Compound; Symmetry; Case; Method; Remark; Result; observed
Al2ScLuO6; P2_1/c, monoclinic; -; MACE-MPA-0 (machine-learned potential); -; "G_VRH 66.61 GPa; modulus of elasticity (Hill average) 173.4 GPa"; -
NbTiSr2O6; P4/mmm, tetragonal; -; MACE-MPA-0 (machine-learned potential); -; "G_VRH 89.23 GPa; modulus of elasticity (Hill average) 227.5 GPa; single-crystal elastic constant C11 283.6 GPa; single-crystal elastic constant C12 124.1 GPa; single-crystal elastic constant C13 94.31 GPa; single-crystal elastic constant C33 322.2 GPa"; -
FeMoB8; C2/m, monoclinic; -; PET-OMat-S (machine-learned potential); -; "G_VRH 199.5 GPa; modulus of elasticity (Hill average) 475.9 GPa; Hill-averaged Poisson ratio 0.193; polycrystalline longitudinal elastic wave velocity v_l 10.26 km/s; transverse sound velocity v_t of the polycrystalline aggregate 6.330 km/s; Debye characteristic temperature from elastic data 1042 K"; -
BiSbSeTe2; P2_1/m, monoclinic; -; PBE+D3(BJ); -; "G_VRH 22.37 GPa; modulus of elasticity (Hill average) 55.52 GPa"; -
Ca2Sb; I4/mmm, tetragonal; cell parameters taken from La2Sb; PBEsol; -; "G_VRH 24.64 GPa; modulus of elasticity (Hill average) 57.53 GPa; single-crystal elastic constant C11 67.53 GPa; single-crystal elastic constant C12 22.69 GPa; single-crystal elastic constant C13 10.30 GPa; single-crystal elastic constant C33 45.93 GPa"; -
In2CuCo; P4/mmm, tetragonal; -; SevenNet-l3i5 (machine-learned potential); "not the ground state; doubtful: it relaxed to a cell whose proportions differ from the given one's by over 8%"; "G_VRH 14.23 GPa; modulus of elasticity (Hill average) 40.87 GPa; single-crystal elastic constant C11 126.2 GPa; single-crystal elastic constant C12 116.8 GPa; single-crystal elastic constant C13 98.19 GPa; single-crystal elastic constant C33 107.6 GPa"; -
SC16 GaAs; Pa-3; -; LDA; doubtful: the k-mesh, or the interpolation on it, may be too coarse; "G_VRH 28.91 GPa; modulus of elasticity (Hill average) 76.71 GPa; single-crystal elastic constant C11 107.8 GPa; single-crystal elastic constant C12 56.67 GPa; single-crystal elastic constant C44 31.37 GPa; Hill-averaged Poisson ratio 0.327"; GaAs (F-43m): shear modulus 46.6 GPa, Young's modulus 119 GPa (single crystal), Poisson's ratio 0.25
PtCoFe; I4mm, tetragonal; -; MACE-MPA-0 (machine-learned potential); -; "G_VRH 82.94 GPa; modulus of elasticity (Hill average) 218.1 GPa; single-crystal elastic constant C11 346.2 GPa; single-crystal elastic constant C12 77.46 GPa; single-crystal elastic constant C13 168.2 GPa; single-crystal elastic constant C33 249.2 GPa"; -
AlSc2YN4; Cmme, orthorhombic; -; PET-OMAD-S+D3(BJ) (machine-learned potential); -; "G_VRH 152.8 GPa; modulus of elasticity (Hill average) 367.0 GPa; highest Γ-point phonon frequency of the simulation cell 735.2 cm-1; energy relative to the I4/mmm ordering 26.50 meV per atom"; -
ordered InTe0.5S0.5; R-3m, rhombohedral; -; PET-OMAD-S (machine-learned potential); -; "G_VRH 17.50 GPa; modulus of elasticity (Hill average) 47.22 GPa; single-crystal elastic constant C11 75.84 GPa; single-crystal elastic constant C12 43.17 GPa; single-crystal elastic constant C13 41.42 GPa; single-crystal elastic constant C33 68.05 GPa"; -
MnCoNi; P3m1; -; PET-OMat-S (machine-learned potential); -; "G_VRH 104.2 GPa; modulus of elasticity (Hill average) 232.1 GPa; single-crystal elastic constant C11 283.1 GPa; single-crystal elastic constant C12 48.49 GPa; single-crystal elastic constant C13 -12.07 GPa; single-crystal elastic constant C33 289.2 GPa"; -
TiSiS4; P-4m2, tetragonal; -; SevenNet-l3i5+D3(BJ) (machine-learned potential); -; "G_VRH 14.90 GPa; modulus of elasticity (Hill average) 37.77 GPa; single-crystal elastic constant C11 99.01 GPa; single-crystal elastic constant C12 1.78 GPa; single-crystal elastic constant C13 8.79 GPa; single-crystal elastic constant C33 32.95 GPa"; -